First-principles data

* ordered WSe₀.₅S₁.₅, sheet: DFT (LDA) (remark: doubtful) electron affinity (EA) 3.7 eV
* LaB₆ (lanthanum hexaboride) [Pm3̄m, no. 221], at a pressure of 2 GPa: DFT (PBEsol) lowest ω_opt(Γ) (< 0 if imaginary) 190.2 cm⁻¹
* low cristobalite (silicon(IV) oxide): revPBE (remark: doubtful: it includes the strain energy of another functional's geometry) heat of formation -2.7 eV/atom; vs experiment: formation enthalpy = -909 kJ/mol (α-cristobalite, 298 K)
* ordered Rb₀.₅K₀.₅AlBr₄ [Cmmm, no. 65]: DFT (LDA) directionally averaged hole effective mass (harmonic mean) 2.458 m_e
* MoZrN₂ [P6̄m2, no. 187], (0001)-plane biaxial strain: -0.5%: DFT (PBEsol) density of states within about 0.2 eV of the Fermi energy 0.389 states/eV per atom, mean Fermi speed 4.627 10⁵ m/s, energy difference ΔE with respect to the unstrained lattice 1.122 meV atom⁻¹, average of the two in-plane principal stresses (tension taken as positive) -2.907 GPa
* HfSi₃C₄ [P3m1, no. 156]: DFT (PBEsol) (remark: doubtful) effective mass of electrons 0.79 m_e
* ordered Zn₀.₅Cd₀.₅Te [R3m, no. 160], (0001)-plane biaxial strain: +2.25%: bond-order (force field) volume 32 Å3/atom
* rutile GeO2 [P42/mnm], -2% biaxial strain in the (001) plane: HSE06@PBE theoretical E_gap 3.6 eV; vs experiment: unstrained GeO2 (rutile, P42/mnm): band gap = 4.68 eV (10 K, optical absorption)
* W3MoS5Se3 [Pm]: GFN1-xTB (tight binding) volume 18 Å3/atom
* SnPt3S2Se6, sheet, +1.6% uniaxial strain along a shortest lattice vector, other dimensions held: DFT (PBE) ionization energy 5.6 eV
* Al₃Ga₃NP₅ [Cm, no. 8], [010] axis strained by +3%, remaining dimensions unchanged: DFT (PBE) mean nearest-neighbour (NN) spacing 2.250 Å, minimum first-shell distance around Ga 2.037 Å, longest Ga–X distance (X = first-shell neighbor) 2.434 Å
* ordered Mo₀.₂₅W₀.₇₅Si₂ [C2/m, no. 12]: MACE-MPA-0 (machine-learned potential) volume 14 Å3/atom